DFT results

compound  symmetry  theory  result  experiment
InSc₅N₆  Cmmm  MACE-MPA-0 (machine-learned potential)  K0 187 GPa  -
rock-salt CsCl  -  DFT (r2SCAN)  atomic volume 43.0 Å³/atom  volume 43.24 Å³/atom (diffraction)